Simulation summary

When V4Ir in C2/m, No. 12 is calculated with RPA@r²SCAN, the energy of formation is -0.3 eV/atom.

We ran DFT (LDA) on TaNbCuNi in P4mm, No. 99 and found that its energy of formation is 0.0 eV/atom.

We ran vdW-DF3-opt1 on TiTaPdAl3 in Amm2, No. 38 and found that its energy of formation is -0.5 eV/atom.

We ran BLYP on RbKCdTe2 in I-4m2, No. 119 (remark: doubtful: it includes the strain energy of another functional's geometry) and found that its energy of formation is -0.8 eV/atom.

When GaAl2N3 in Immm, No. 71 is calculated with DFT-r2SCAN, the energy of formation is -1.1 eV/atom.

We ran DFT-HSE06 on Li2ZrP2 in P-3m1 and found that its energy of formation is -1.1 eV/atom.

We ran SevenNet-0 (machine-learned potential) on YIn2GaN4 in Pm and found that its energy of formation is -0.4 eV/atom.

When CrPdFe3Ni in R3m, No. 160 is calculated with DFT-PBEsol (remark: doubtful), the energy of formation is 0.1 eV/atom.

We ran DFT-r2SCAN on BaMnGa2Ge in P4/mmm, No. 123 and found that its energy of formation is -0.3 eV/atom.

We ran SCAN+rVV10 on RbKBaSrI6 in R3, No. 146 and found that its energy of formation is -2.0 eV/atom.

When HfZrPtS6 in Cm, No. 8 is calculated with optB88-vdW (remark: doubtful: it includes the strain energy of another functional's geometry), the energy of formation is -1.4 eV/atom.

We ran AM05 on PdSiTe in F-43m, No. 216 and found that its energy of formation is -0.1 eV/atom.

We ran PET-OMat-S (machine-learned potential) on YTa2Rh3 in P4/mmm, No. 123 and found that its energy of formation is -0.5 eV/atom.

When CaIn2Te4 in I4/m is calculated with DFT (LDA), the energy of formation is -0.6 eV/atom.

In the lab, KSO4 (P-1) shows a formation enthalpy of -458.3 kcal/mol for K2S2O8 (298 K). We ran DFT-PBEsol on KSO4 in P-1, No. 2 and found that its energy of formation is -1.6 eV/atom.

We ran PET-OMAD-S (machine-learned potential) on SrCa2As2P in Amm2, No. 38 and found that its energy of formation is -1.1 eV/atom.

We ran DFT (LDA) on BaZn2Si2 in P-3m1, No. 164 and found that its energy of formation is -0.1 eV/atom.

We ran TM on OsGe in P213 and found that its energy of formation is 0.0 eV/atom.

As measured, NbNi3 (Pmmn) has a formation enthalpy of -127.2 kJ/mol, or -0.3296 eV/atom (powder, calorimetry). When NbNi3 in Pm-3m is calculated with DFT-r2SCAN, the energy of formation is -0.1 eV/atom.

When Pt4Sn3SiS4 in P1 is calculated with DFT-PBEsol, the energy of formation is -0.7 eV/atom.

We ran DFT (LDA) on Zr3STe5 in P3m1, No. 156 and found that its energy of formation is -1.0 eV/atom.

When IrCd2 in Fm-3m, No. 225 is calculated with MS0, the energy of formation is 0.4 eV/atom.

When Mo2Mn3Si in R-3m, No. 166 is calculated with r²SCAN+rVV10, the energy of formation is -0.2 eV/atom.

We ran DFT-HSE06 on W4MoC5 in P-6m2, No. 187 (remark: doubtful: it includes the strain energy of another functional's geometry) and found that its energy of formation is -0.2 eV/atom.

We ran LAK on AgHg2InSe4 in I-42m, No. 121 (remark: doubtful: it includes the strain energy of another functional's geometry) and found that its energy of formation is -0.3 eV/atom.

We ran DFT-r2SCAN on BaTa2As2O11 in R-3m, No. 166 and found that its energy of formation is -2.4 eV/atom.

When Ga4AlP5 in I-4m2, No. 119 is calculated with DFT-PBEsol, the energy of formation is -0.4 eV/atom.

When ScAsSe3 in P21/m, No. 11 is calculated with SCAN+rVV10 (remark: doubtful: it includes the strain energy of another functional's geometry), the energy of formation is -1.0 eV/atom.

When SrPdSb in P-6m2, No. 187 is calculated with DFT-HSE06 (remark: doubtful: it includes the strain energy of another functional's geometry), the energy of formation is -1.0 eV/atom.

We ran r²SCAN+D4 on LaSeO3F in P-1, No. 2 (remark: doubtful: it includes the strain energy of another functional's geometry) and found that its energy of formation is -2.6 eV/atom.

We ran DFT-HSE06 on HfVGe in P4/nmm, No. 129 (remark: doubtful: it includes the strain energy of another functional's geometry) and found that its energy of formation is -0.8 eV/atom.

When Pb3ZnSe4 in I-42m, No. 121 is calculated with DFT-PBEsol, the energy of formation is -0.3 eV/atom.